Computed values

We ran GGA-PBEsol on GeSi7 (#160) (+3% uniaxial strain along [0001]) and found that its electron band mass is 0.28 mₑ. We ran GW (G₀W₀@PBE) on CsCl-type RbI (on the lattice of KI) and found that its calculated smallest valence-to-conduction band gap at the same k-point is 5.732 eV. In experiments on unstrained RbI (Fm-3m), the optical gap is 5.7 eV (lowest absorption peak). When TaV4WC6 (P-6) (+1.6% biaxial strain in the (0001) plane) is calculated with r²SCAN, the cell parameter a is 5.090 Å, the c lattice constant is 5.414 Å, the D_calc is 8.757 g/cm3, the mean nearest-neighbour distance is 2.155 Å, the shortest bond length from W to its first coordination sphere is 2.152 Å and the largest W–ligand distance in the first coordination shell is 2.152 Å. We ran GGA-PBEsol on zinc-blende GaSb (F-43m) (+2% biaxial strain in the (001) plane) and found that its average volume per atom is 29.1 Å3/atom. When FeAg12Cd3 (#25) is calculated with GGA-PBE, the formation energy is 0.05 eV/atom. We ran r²SCAN on zinc-blende CdSe (F-43m) (+0.75% shear strain between [001] and [110]) and found that its strain energy Es is 0.112 meV per atom and its τ is 0.170 GPa. We ran r²SCAN on ScAlSi2O7 (#5) and found that its average volume per atom is 10.4 Å3/atom. We ran MACE-MPA-0 (machine-learned potential) on SiO2 (#180) (+1.5% uniaxial strain along [1-100]) and found that its strain energy Es is 1.286 meV per atom and its uniaxial normal stress (compression negative) is 1.983 GPa. We ran GGA-PBE on Cd8SSeTe6 (Pmm2) (-1% biaxial strain in the (100) plane) and found that its strain energy Es is 1.526 meV per atom and its mean biaxial stress (tension positive) is -0.657 GPa. We ran GGA-PBEsol on CsBe2BO3F2 (#155) (remark: without LO-TO splitting) and found that its top zone-centre optical mode is 1282 cm-1. We ran LDA on GeScInTe4 (#119) and found that its average volume per atom is 28.7 Å3/atom. When LuAl3C3 (#194) is calculated with r²SCAN, the D_calc is 5.721 g/cm3, the mean nearest-neighbour distance is 2.082 Å, the cell parameter a is 3.389 Å, the c lattice constant is 17.04 Å and the mean Lu-site bond distance (CN = 6) is 2.496 Å. We ran GGA-PBEsol on L12 Pt3Ga (#221) (+1.5% uniaxial strain along [111]) and found that its average volume per atom is 14.8 Å3/atom. As measured, unstrained Pt3Ga (P4/mbm) has a volume of 14.76 Å³/atom (diffraction). We ran GGA-PBE on MnPO4 (#63) (-2% biaxial strain in the (001) plane) and found that its average volume per atom is 10.9 Å3/atom. We ran rev-vdW-DF2 on Pb3SO6 (#63) and found that its formation energy is -1.44 eV/atom. When Pb3SO6 (P21/m) is measured, the formation enthalpy is -334.4 kcal/mol, or -1.45 eV/atom (298 K). When scheelite-type RbO4I is calculated with HSE06@PBE, the calculated smallest valence-to-conduction band gap at the same k-point is 4.587 eV. When K3SbTe4 (#161) (-0.8% uniaxial strain along [11-20]) is calculated with MACE-MPA-0 (machine-learned potential) (remark: doubtful), the strain energy Es is 0.061 meV per atom and the uniaxial normal stress (compression negative) is -0.050 GPa. We ran GGA-PBEsol on InAlPAs (#160) (-1% biaxial strain in the (0001) plane) and found that its cell parameter a is 4.034 Å, its c lattice constant is 20.21 Å, its D_calc is 4.332 g/cm3, its mean nearest-neighbour distance is 2.462 Å, its shortest bond length from In to its first coordination sphere is 2.546 Å and its largest In–ligand distance in the first coordination shell is 2.557 Å. When Fe3Co2Pt7 (#115) is calculated with GGA-PBEsol, the N(E) within ~0.4 eV of EF is 0.865 states/eV per atom, the spin polarization around the Fermi energy is -35.67 % and the maximum atom-resolved spin moment is 3.053 Bohr magnetons. When Sn6O (#163) is calculated with MACE-MPA-0 (machine-learned potential), the average volume per atom is 23.9 Å3/atom. We ran r2SCAN+rVV10 on ZrTaSi2 (#25) and found that its calculated band-gap energy is 0.00 eV. We ran GGA-PBEsol on Pt2Mo-type VNi2 (Immm) (remark: without LO-TO splitting) and found that its top zone-centre optical mode is 278 cm-1. We ran PET-OMat-S (machine-learned potential) on SnCd2SeTe2 (#164) and found that its average volume per atom is 28.3 Å3/atom. When Sc2InGaO6 (#146) (+1.2% uniaxial strain along [11-20]) is calculated with GGA-PBEsol, the electron band mass is 0.38 mₑ.